With HSE06 hybrid DFT, we obtain for layered alpha-lithium aluminum oxide a theoretical energy gap of 8.43 eV. With r2SCAN meta-GGA, we obtain for YZr4Si3 (space group Amm2) (spin polarization neglected) a density ρ of 5.53 g/cm3, a cohesive energy of 5.93 eV atom⁻¹ and a total density of states (TDOS) at EF of 0.456 per eV per atom. Calculations on TlGeCl7 (space group P-3) with vdW-DF-cx yield a magnetic moment per atom of 0.00 μ_B/atom. Calculations on CdGeI3 (space group P-31m) with r²SCAN+D4 yield a volume per atom of 38.2 A^3/atom. With r²SCAN+rVV10, we obtain for inverse perovskite Ca3TlN a volume per atom of 23.5 A^3/atom. With a fit to the RPA's screening (on r²SCAN's bands), we obtain for cesium silver bismuth chloride double perovskite an inverse range of the dielectric screening of 1.19 Å⁻¹. Calculations on NaInW2O8 (space group P2/c) with r2SCAN meta-GGA yield a volume per atom of 12.3 A^3/atom. When NaInW2O8 (P2/c) is measured, the volume is 12.27 Å³/atom (diffraction). With DFT (PBE), we obtain for LaAl (space group Cmcm) a ΔEf of -0.35 eV atom⁻¹. With VASP (PBEsol with hybrid band edges), we obtain for SnSe doped to 10^17.5 cm⁻³ with sodium and grown at 700 °C in 10^0 bar of hydrogen with the anion chemical potential a fraction 1 of the way from the anion-poor to the anion-rich limit a log10 hole carrier concentration (cm-3) of 19.75, a log10 of the compensating charge concentration in cm⁻³ of 16.07 and a supersaturation of the dopant of -0.752 eV. Calculations on hexagonal barium cobaltite with r²SCAN+U (remark: the magnetic order is undecided) yield a magnetic moment per atom of 0.20 μ_B/atom. Calculations on the cation-first Zn2Cd2S3Te-on-Ga3InAs3Sb heterojunction at a strain of −1.5% with VASP (LAK) (remark: positive if it keeps its carrier in the second material) yield a ΔEv of 1.32 eV and a ΔEc of -0.231 eV. With r2SCAN meta-GGA, we obtain for InSnF3 (space group P-1) an electron DOS mass of 1.33 m_0, an effective electron mass mn* in the direction of lowest mass of 0.55 m_0, a maximum directional electron effective mass of 2.94 m_0, an energy separation to the next conduction band at the CBM of 1.11 eV, a hole DOS mass of 1.81 m_0 and a smallest principal effective mass of holes of 0.75 m_0. With vdW-DF3-opt2, we obtain for CsAs4O6I (space group P6/mmm) a volume per atom of 19.9 A^3/atom. Calculations on TbZrP2 (space group R-3m) with r2SCAN meta-GGA (remark: 4f moments left out) yield a magnetic moment per atom of 0.00 μ_B/atom. With band alignment (HSE06, as a correction to r²SCAN+rVV10), we obtain for the (0001) surface of TlScS2 (space group P63/mmc) (against: TiO2) a HSE06 conduction band offset at the most stable surface relative to rutile TiO2 of 2.47 eV, a HSE06 hole injection barrier from rutile TiO2 of -4.42 eV and a limiting carrier injection barrier from rutile TiO2 (HSE06) of -4.42 eV. Calculations on WSe2–WS2 alloy (40% WS2) doped with Nb to 10^19.5 cm⁻³ and grown at 700 °C at anion share 0.8 with HSE06 defect energies with mass action yield a log10 hole carrier concentration (cm-3) of 18.53 and a supersaturation of the dopant of -0.488 eV.